We ran DD-RSH-CAM with spin-orbit coupling on Rb<sub>2</sub>NaAsBr<sub>6</sub> [Fm-3m] and found that its calculated DD-RSH-CAM minimum direct gap minus fundamental gap is 0.25 eV. We ran r2SCAN+U+rVV10 on MnBr2 [P-3m1] and found that its density is 4.42 g/cm^3 and its energy above the convex hull of competing phases is -332 meV per atom. Experiment gives it a density of 4.385 g/cm³ (CdI2 type, 298 K, pycnometry in toluene). When quadruple perovskite CaCu3Mn4O12 [Im-3] is calculated with r2SCAN+U, the maximum local magnetic moment is 2.58 μ_B and the J<sub>s</sub> is 0.56 T. When Mn<sub>3</sub>Ru [P4/mmm] is calculated with r2SCAN meta-GGA, the formation energy per atom is -0.15 eV atom⁻¹. We ran DFT (PBE) on Ta<sub>3</sub>Ru<sub>2</sub>Si<sub>3</sub> [Cmcm] and found that its formation energy per atom is -0.58 eV atom⁻¹. We ran r2SCAN+U on PbCrF<sub>4</sub> [P4/mbm] (remark: the magnetic order is undecided) and found that its maximum local magnetic moment is 3.08 μ_B, its J<sub>s</sub> is 0.51 T and its lowest energy among non-FM spin configurations, referenced to FM is 0.0 meV per magnetic atom. We ran r2SCAN+U on Cs<sub>2</sub>MnCl<sub>5</sub> [P4/mmm] and found that its maximum local magnetic moment is 3.78 μ_B, its J<sub>s</sub> is 0.00 T and its lowest energy among non-FM spin configurations, referenced to FM is -43 meV per magnetic atom. When Cr<sub>3</sub>O<sub>4</sub>(OH)F [Cm] (double counting: following, kelvin: 600) is calculated with PBEsol+DMFT at 600 K, paramagnetic, the band gap of the paramagnetic state from DMFT is 0.0 eV, the largest dynamically screened local magnetic moment along a single axis in the paramagnetic phase (DMFT) is 2.9 μ_B and the largest equal-time local moment ⟨m_z²⟩^(1/2) from dynamical mean-field theory (DMFT) is 3.02 μ_B. When Tm<sub>3</sub>O<sub>3</sub>ICl<sub>2</sub> [R-3] is calculated with DFT (PBE) (remark: 4f moments left out), the total magnetic moment per atom is 0.00 μB per atom. When Li<sub>2</sub>MgPb [Fm-3m] is calculated with r2SCAN meta-GGA, the total magnetic moment per atom is 0.00 μB per atom. When MnPdAs [P4/nmm] (transition: Curie) is calculated with PBE linear response, Monte Carlo, the linear-response Curie temperature T<sub>C</sub> is 445 K. Experiment gives MnPdAs (Fe2P type, P-62m) a Curie temperature of 230.6 K (zero-pressure value from quadratic fit to Tc versus pressure, ac magnetic permeability). We ran r2SCAN+rVV10 on Li<sub>2</sub>SrTa<sub>2</sub>O<sub>7</sub> [I4/mmm] and found that its formation energy per atom is -3.09 eV atom⁻¹. We ran HSE06 hybrid DFT on NiAl2O4 [Imma] and found that its calculated smallest valence-to-conduction band separation at the same k-point is 5.06 eV. We ran r2SCAN meta-GGA on Ag2WS4 [I-42m] and found that its optical dielectric constant calculated with r2SCAN is 5.97. When CsCr<sub>2</sub>NSe<sub>2</sub> [Pmm2] is calculated with DFT (PBE), the density is 5.40 g/cm^3, the energy above the convex hull of competing phases is 50 meV per atom and the cohesive energy is 3.89 eV atom⁻¹. When LiIO<sub>4</sub> [P2/c] is calculated with rev-vdW-DF2, the mean atomic volume is 11.3 Å³ per atom. In the lab, LiIO4 (P21/c) shows a volume of 14.40 Å³/atom (diffraction).